First-principles data

Formula, Symmetry, System, measured, Theory, Remark, Result
WC-type MoN, P-6m2, +2% uniaxial strain along [1-100], unstrained MoN (P63mc): volume = 10.01 Å³/atom (diffraction), DFT-PBE, -, volume 10.3 Å³ per atom
trigonal Sn3S2Se4, P3m1, -, -, PBE+D3(BJ), -, volume 24.5 Å³ per atom
monoclinic Li3AlGa2S3Se3, Cm, -, -, r²SCAN+D3(BJ), doubtful, hole mass (harmonic mean over directions) 0.429 m_e
tetragonal La3Si2, P4/mbm, pressurized to 3 GPa, -, RPBE, -, volume 27.4 Å³ per atom
tetragonal AgCuAl6, P4/mmm, -, -, EAM (force field), -, elastic constant C44 43.40 GPa
B2 AuZn, Pm-3m, -, volume = 16.23 Å³/atom (diffraction), DFT-r2SCAN, -, volume 15.6 Å³ per atom
trigonal LaLuY2O6, P3m1, "(0001) plane strained biaxially by -2.25%, remaining dimensions unchanged", -, PW91, doubtful: it includes the strain energy of another functional's geometry, energy relative to the unstrained cell 25.23 meV/atom
CsCl-type nickel monoaluminide, -, pressurized to 8 GPa, NiAl (Pm-3m) at ambient pressure: volume = 11.96 Å³/atom (diffraction), DFT-PBE, -, volume 11.6 Å³ per atom